Calculated properties

r²SCAN predicts that NaH₃N₃C₃O₃Cl (space group R3m) ((0001) biaxial strain, ε = -0.75%) has a volume of 13.4 Å³/atom.
Measurements on BiAgSr (P63/mmc) find a volume of 29.10 Å³/atom (diffraction). vdW-DF-cx+U predicts that BiAgSr (space group P6₃mc) has a volume of 28.4 Å³/atom.
HSE06+D3 gives Al₂Mg₂S₃Te₂ (space group P3̄m1) ((0001) biaxial strain, ε = -2.4%) a volume of 23.0 Å³/atom.
r²SCAN gives In2Ga2NSb3 (space group Cm) (at 3 GPa) a volume of 25.1 Å³/atom.